Computed values

According to HSE06 hybrid DFT, rhombohedral bismuth ferrite (No. 161) (uniaxially strained by -0.5% along [0001]) has an average volume per atom of 12.5 A^3/atom. Experimentally, unstrained BiFeO3 (R3c) has a volume of 12.36 Å³/atom (296 K, diffraction). At the SG4 level, Hf₃Zn (No. 221) shows an average volume per atom of 19.3 A^3/atom. According to PET-OMAD-S+D3(BJ) (machine-learned potential), BaAu₂O₄ (No. 88) (uniaxially strained by +1.2% along [001]) has an average volume per atom of 14.7 A^3/atom. Measurements on unstrained BaAu2O4 (I41/a) find a volume of 15.14 Å³/atom (diffraction). At the r2SCAN meta-GGA level, Ga₂AlAsSeS₂ (No. 8) shows an average volume per atom of 23.0 A^3/atom. According to DFT (PBEsol), AgCNS (No. 15) has an average volume per atom of 17.3 A^3/atom. As measured, it has a volume of 18.00 Å³/atom (293 K, diffraction). At the r2SCAN meta-GGA level, T′-lanthanum cuprate (+1% biaxial strain parallel to (110)) shows an average volume per atom of 14.6 A^3/atom. When unstrained La2CuO4 (Cmce) is measured, the volume is 13.58 Å³/atom (diffraction). According to SevenNet-l3i5 (machine-learned potential), ordered In₀.₂Al₀.₈P₀.₂As₀.₈ (No. 160) (uniaxially strained by -0.75% along [0001]) has an average volume per atom of 24.0 A^3/atom. According to DFT (PBEsol), ordered Cd₀.₅Zn₀.₅S (No. 160) has an average volume per atom of 21.9 A^3/atom.